According to HSE06 hybrid DFT, a 2D sheet of monoclinic NbFe2Te3 (P2_1/m, monoclinic) (2 layers thick) has a net magnetic moment μ of 0.80 μ_B/atom.
At the r2SCAN meta-GGA level, monoclinic Y2Ni6AlTl3 (C2/m, monoclinic) shows a V/N of 17.0 Å³ per atom.
According to HSE06 hybrid DFT, tetragonal AcOCl(100) (P4/nmm, tetragonal) (film thickness 6.3 Å) has a calculated bandgap of 4.56 eV.
At the PBEsol+DMFT level, tetragonal NbSiSb(101) (P4/nmm, tetragonal) (film thickness 6.6 Å) shows a maximum long-time d-shell magnetic moment in the paramagnetic phase of 0.496 μB, a maximum instantaneous local moment of a d shell of 1.807 μB and a quasiparticle mass renormalization of 1.356.
According to r2SCAN meta-GGA, monoclinic V11Ru (C2/m, monoclinic) has a density of states N(E) averaged over approximately E_F ± 0.4 eV of 1.266 states/eV per atom.
At the r2SCAN meta-GGA level, the neutral V_Mo defect (site 4 of 7) in triclinic Ta2Mo13 (P-1, triclinic) (30 atoms/cell) shows a density of states N(E) averaged over approximately E_F ± 0.4 eV of 0.589 states/eV per atom.
According to DFT-LDA, the neutral V_Pd defect in tetragonal CaPd2Ag4 (I4/mmm, tetragonal) (28 atoms/cell) has a density of states N(E) averaged over approximately E_F ± 0.4 eV of 0.339 states/eV per atom.
At the HSE06 hybrid DFT level, trigonal Fe7GaAl4 (P-3m1, trigonal) shows a density of states N(E) averaged over approximately E_F ± 0.4 eV of 0.309 states/eV per atom, a spin polarisation near the Fermi level of -40.49 % and a maximum local spin moment of 2.879 μB.
At the HSE06 hybrid DFT level, a sheet of MgNi3F8 (R-3m) (2 layers) shows a maximum local spin moment of 1.725 μB.
According to r2SCAN meta-GGA, the neutral Ag_Sn defect (next to 12 Cu) in monoclinic AgCu8Sn3 (C2, monoclinic) (48 atoms/cell) has an average displacement of first-nearest-neighbor atoms away from the defect site of -0.020 Å and a maximum change in position of a host atom of 0.090 Å.
According to LDA+U, tetragonal PbTiO3 has a calculated largest gap near E_F of 2.090 eV and a calculated gap between the highest occupied and lowest unoccupied levels of 2.090 eV.
According to HSE06 hybrid DFT, RbK5As2 (P3m1) has a calculated minimum vertical band gap of 0.720 eV.
At the GGA-PBEsol level, hexagonal AuIn (P6_3/mmc, hexagonal) shows a V/N of 21.9 Å³ per atom.
According to GGA-PBEsol, the Ge_Ga defect (site 1 of 3) in monoclinic In3Ga3Al2Sb8 (Cm, monoclinic) (1 out of 9) (remark: doubtful) has an energy of substitution of 0.72 eV.
At the r2SCAN meta-GGA level, the (100) surface of MgGaAs (C2) (14.8 Å film) shows a CBM depth below vacuum of 4.25 eV.
According to GGA-PBEsol, orthorhombic BaPtIn2(001) (Cmcm, orthorhombic) (film thickness 12.0 Å) has a calculated bandgap of 0.00 eV.
According to HSE03, the (10-10) surface of MgRh3In2 (P-3m1) (11.6 Å film) has a work function of 4.23 eV.
At the GGA-PBEsol level, the Ti_Nb defect in tetragonal Ba2FeNbO6 (P4/mmm, tetragonal) (1 out of 4) (remark: not the ground state) shows a density of states N(E) averaged over approximately E_F ± 0.4 eV of 0.236 states/eV per atom, a spin polarisation near the Fermi level of -33.21 %, a total spin moment m_s of the cell of 14.94 μB and a maximum local spin moment of 3.113 μB.
According to r2SCAN+D3(BJ)-ATM, trigonal Sn2Ag3AuIn2Bi2 (P3m1, trigonal) has a density of states N(E) averaged over approximately E_F ± 0.4 eV of 0.379 states/eV per atom.
At the GGA-PBEsol level, tetragonal InAl8 (I4/mmm, tetragonal) shows an elastic tensor component C33 of 113.9 GPa, an elastic tensor component C44 of 22.83 GPa, a Poisson's ratio (Hill) of 0.368, a longitudinal wave speed c_L in a polycrystal of 5.385 km/s, a polycrystalline transverse sound velocity of 2.461 km/s and an elastic Debye temperature θ_D of 319.6 K.
According to r2SCAN meta-GGA, orthorhombic Y2Co2Ga (Cmmm, orthorhombic) (remark: doubtful; without LO-TO splitting) has an ω_max(Γ) of 297 cm-1.
According to WC, monoclinic BaPd2SnSb(010) (P2_1/m, monoclinic) (film thickness 7.0 Å) (remark: doubtful: it includes the strain energy of another functional's geometry) has a surface energy σ of 0.94 J/m^2.
According to DFT-LDA, the (11-20) surface of HfCuZn (P-6m2) (12.8 Å film) has a density of states N(E) averaged over approximately E_F ± 0.2 eV of 0.860 states/eV per atom.
At the r2SCAN meta-GGA level, tetragonal TiRh (P4/mmm, tetragonal) shows a V/N of 14.8 Å³ per atom. In the lab, TiRh (P4/mmm) shows a volume of 14.60 Å³/atom (diffraction).
At the r2SCAN meta-GGA level, a vanadium atom occupying a chromium lattice site in tetragonal CrMn2Ni (P4/mmm, tetragonal) (1 out of 8) (remark: doubtful: the average over energy may be far from the value at the Fermi level itself, and can even change the other way) shows a spin polarisation near the Fermi level of -9.53 %.
According to DD-RSH-CAM, the Ta_Ti defect in LiNbO3-type ZnTiO3 (1 out of 14) has a calculated largest gap near E_F of 3.902 eV, a total spin moment m_s of the cell of 1 μB and a maximum local spin moment of 0.279 μB. In the lab, undoped ZnTiO3 (R-3) shows a band gap of 3.1 eV.
At the GGA-PBEsol level, the neutral v_Pt defect (site 3 of 4) in tetragonal V2Pt9Au (P4/mmm, tetragonal) (24 atoms/cell) (remark: doubtful) shows a total spin moment m_s of the cell of 0.830 μB.
At the MS-PBEl level, Sr4Cu3Ga (Pmm2) shows a density of states N(E) averaged over approximately E_F ± 0.4 eV of 0.664 states/eV per atom.
According to r2SCAN meta-GGA, the neutral Al_Ge defect in Cu2Sb-type MnAlGe (P4/nmm, tetragonal) (24 atoms/cell) has an average displacement of first-nearest-neighbor atoms away from the defect site of -0.003 Å and a maximum change in position of a host atom of 0.037 Å.
At the r2SCAN meta-GGA level, the Se_Ru defect in FeSi-type RuGe (1 out of 16) shows a total spin moment m_s of the cell of 2 μB and a maximum local spin moment of 0.275 μB.
According to LDA+U, monoclinic LiCrBr4 (P2/m, monoclinic) has an electron effective mass of 0.96 m_0.
According to GGA-PBEsol, monoclinic ZnBi2O4(010) (C2/m, monoclinic) (film thickness 6.8 Å) has a CBM depth below vacuum of 3.34 eV.